ScP [No. 194], starting from the wurtzite structure by AM05 => ΔHf -1.24 eV atom⁻¹; vs lab value: ScP (Fm-3m): formation enthalpy -343 kJ/mol (298 K, Knudsen effusion at 1767-2209 K)